Calculated properties

* TiNbGe2 [R-3m]: DFT (PBEsol) lowest Γ-point phonon frequency excluding acoustic modes (imaginary reported as negative) 170.1 1/cm
* alpha-zirconium monosilicide: PET-OMAD-S (machine-learned potential) (remark: without LO-TO splitting) maximum zone-center phonon frequency (no LO-TO splitting) 391 1/cm
* indium monotelluride, atomically thin sheet: HSE06@PBE theoretical minimum direct energy gap 1.992 eV
* Rb₃BrI₂ [P3̄m1]: DFT (PBE) formation energy -1.70 eV per atom
* hexagonal sodium carbonate, +4.5% biaxial strain in (0001), no Poisson relaxation: DFT (PBE) electron band mass 0.61 m₀
* BaY₂MnO₅ [Immm]: PET-OMat-S (machine-learned potential) cell volume per atom 14.7 A^3/atom
* MgNi₃O₄ [R3̄m], under an applied pressure of 1.5 GPa: DFT (PBEsol) (remark: doubtful) theoretical Eg 0.73 eV
* NbMo₂ [P3̄m1], +2.4% (0001) biaxial strain: r2SCAN meta-GGA out-of-plane strain normal to (0001) -2.522 %
* Ti3Mo3Al2C4 [P-3m1], at 8 GPa: DFT (PBEsol) theoretical Eg 0.00 eV
* aluminum tantalate [P4̄m2]: HSE06 hybrid DFT theoretical Eg 4.44 eV
* Tl₄PbTe₃ [I4/mcm], +1.5% (001) biaxial strain: DFT (PBEsol) cell volume per atom 31.6 A^3/atom; vs experiment: unstrained Tl4PbTe3 (I4/mcm): volume 31.96 Å³/atom (diffraction)
* NaLaPb₂O₆ [Amm2]: DFT (PBEsol) a 8.545 Å, lattice parameter b 5.884 Å, c-axis length 5.999 Å, mass per unit volume 7.403 g cm⁻³, mean NN distance 2.188 Å
* SrTl [Pm3̄m]: PBEsol+D3(BJ) (remark: without LO-TO splitting) maximum zone-center phonon frequency (no LO-TO splitting) 104 1/cm
* RbCSeF₃ [P2₁/c]: DFT (PBEsol) (remark: doubtful) harmonic average of the effective mass of holes over crystal directions 4.760 m₀
* Sr₃P₂As₄I₄ [P3m1]: PET-OMAD-S (machine-learned potential) (remark: doubtful: it relaxed to a cell whose proportions differ from the given one's by over 8%) cell volume per atom 31.3 A^3/atom
* SC16 gallium arsenide [Pa3̄]: r2SCAN meta-GGA formation energy -0.29 eV per atom; vs experiment: GaAs (F-43m): formation enthalpy -71 kJ/mol, or -0.368 eV/atom (298 K)
* Mg₂CdPCl₃ [P4/mmm]: PET-OMAD-S (machine-learned potential) bulk elastic modulus 58 GPa
* platinum silicide [P6₃mc]: DFT (PBE) (remark: doubtful: it includes the strain energy of another functional's geometry) formation energy -0.38 eV per atom; vs experiment: PtSi (Pnma): formation enthalpy -120 kJ/mol (298.15 K)
* Sr₃HfTi₂O₉ [Cmmm], +1% (001) biaxial strain: DFT (PBEsol) distance from oxygen to the furthest atom in its first coordination sphere 2.067 Å, out-of-plane strain normal to (001) -0.504 %
* In₃P₂As [P3m1], -1.5% (0001) biaxial strain: SCAN E(ε) − E(0) 6.333 meV/atom, mean in-plane stress (negative in compression) -2.215 GPa
* TiTaMo₆ [P4/mmm], under an applied pressure of 6 GPa: DFT (PBEsol) theoretical Eg 0.00 eV
* Te₃MoO₁₂ [P4/m]: DFT (PBE) formation energy -0.96 eV per atom
* CuZnCr₄O₈ [I4̄m2]: MACE-MPA-0 (machine-learned potential) (remark: doubtful) isotropic shear modulus μ (Hill approximation) 47.00 GPa, Hill-averaged Young's modulus 128.2 GPa, polycrystalline Poisson's ratio ν (Hill average) 0.364, longitudinal wave speed cL in a polycrystal 6.538 km/s, isotropic aggregate VS 3.026 km/s, Debye temperature (elastic) 459.9 K
* Hg2STe [Pmmn]: DFT (PBE) (remark: doubtful: it includes the strain energy of another functional's geometry) formation energy 0.05 eV per atom
* AlInO₃ [R3c], under an applied pressure of 5 GPa: MACE-MPA-0 (machine-learned potential) cell volume per atom 10.2 A^3/atom
* Ti₃NbN₄ [Pm3̄m]: SevenNet-l3i5 (machine-learned potential) isotropic shear modulus μ (Hill approximation) 122.3 GPa, Hill-averaged Young's modulus 323.1 GPa, C11 533.0 GPa, C12 184.4 GPa, C44 96.19 GPa, polycrystalline Poisson's ratio ν (Hill average) 0.321
* Cd₄Te₃Se [P4̄3m], +1.5% (111) biaxial strain: Stillinger-Weber (force field) E(ε) − E(0) 3.893 meV/atom, mean in-plane stress (negative in compression) 1.265 GPa
* nickel bromide [R3̄m], +1.6% (0001) biaxial strain: DFT (PBE) magnetization M 0.67 μB/atom
* 15R-zinc sulfide, -1.2% axial strain in the [112̄0] direction: DFT (PBEsol) a 3.789 Å, c-axis length 46.58 Å, mass per unit volume 4.226 g cm⁻³, mean NN distance 2.314 Å, distance from sulfur to the closest atom in its first coordination shell 2.314 Å, distance from sulfur to the furthest atom in its first coordination sphere 2.323 Å; vs experiment: unstrained ZnS (15R, R3m): a = 3.822, c = 46.79 Å (hexagonal axes); unstrained ZnS (wurtzite, P63mc): density 4 g/cm³ (specific gravity)
* Y2GeSnO7 [Cm]: DFT (PBE) mass per unit volume 4.735 g cm⁻³, mean NN distance 1.923 Å, a 6.916 Å, lattice parameter b 9.435 Å, c-axis length 5.277 Å, conventional unit cell angle β 101.4 deg
* SiGe₉ [Imm2]: GFN1-xTB (tight binding) isotropic shear modulus μ (Hill approximation) 34.75 GPa, Hill-averaged Young's modulus 89.25 GPa, polycrystalline Poisson's ratio ν (Hill average) 0.284, empirically predicted hardness HV 5.248 GPa, longitudinal wave speed cL in a polycrystal 4.954 km/s, isotropic aggregate VS 2.721 km/s
* ScGaO₃ [R32]: DFT-LDA (remark: doubtful) harmonic average of the effective mass of holes over crystal directions 1.363 m₀